Calculations on In3AlAs4 (P3m1) with HSE06 yield a calculated smallest direct gap of 0.691 eV. Calculations on InGaO3 (Pnma) with HSE06 yield a calculated smallest direct gap of 3.039 eV. Experiment gives InGaO3 (β-Ga2O3 type, C2/m) a band gap of 3.3 eV (approximate). With GGA-PBEsol, we obtain for Li3Bi (P6_3/mmc) (+2.4% axial strain in the [11-20] direction) a calculated smallest direct gap of 0.795 eV. Calculations on orthorhombic ZnSiN2 (Pna21) (at 15 GPa) with GGA-PBEsol yield a calculated smallest direct gap of 4.040 eV. Calculations on LaTaO4 (Cmc21) with GGA-PBE yield a calculated smallest direct gap of 3.531 eV. Calculations on SrAgSeBr (P4/nmm) with GGA-PBE yield a calculated smallest direct gap of 0.711 eV. With LDA, we obtain for PbGeO2 (Cm) a calculated smallest direct gap of 1.600 eV. With HSEsol, we obtain for ScAlN2 (P3m1) (-3.6% strain along [11-20], no Poisson relaxation) a calculated smallest direct gap of 4.462 eV. With r2SCAN+D3(BJ), we obtain for Al2PSb (P-4m2) ([110]–[001] shear strain: +3.6%) a calculated smallest direct gap of 0.916 eV. With HSE06, we obtain for huntite-type LaSc3B4O12 (-3% axial strain in the [1-100] direction) a calculated smallest direct gap of 6.591 eV. Calculations on GeSi2N4 (P2_1/m) (+0.5% (100) biaxial strain) with GGA-PBE yield a calculated smallest direct gap of 3.548 eV. Calculations on InAlAsSb (Pmm2) with HSE06 yield a calculated smallest direct gap of 0.538 eV. Calculations on cubic perovskite BaZrO3 (+1.2% (110) biaxial strain) with PBE0@PBE yield a calculated smallest direct gap of 5.804 eV. In experiments on unstrained BaZrO3 (cubic perovskite, Pm-3m), the smallest direct gap is 4.86 eV (UV-visible transmittance). With rev-vdW-DF2, we obtain for h-BN (P63/mmc) (+3.38% shear strain between [1-100] and [11-20]) a calculated smallest direct gap of 3.504 eV. Experimentally, BN (hexagonal (layered), P63/mmc) has a smallest direct gap of 6.42 eV (film, 300 K, photocurrent excitation spectroscopy). Calculations on InGaPAs (Pm) (+2.4% equibiaxial strain in (100), other strain components zero) with HSE06@PBE yield a calculated smallest direct gap of 0.866 eV. With GW (G0W0 from PBEsol), we obtain for CdZnSe2 (P-4m2) a calculated smallest direct gap of 1.531 eV. In experiments on CdZnSe2 (alloy, F-43m), the band gap is 2.1 eV (experimental value quoted from Adachi's 2009 compilation).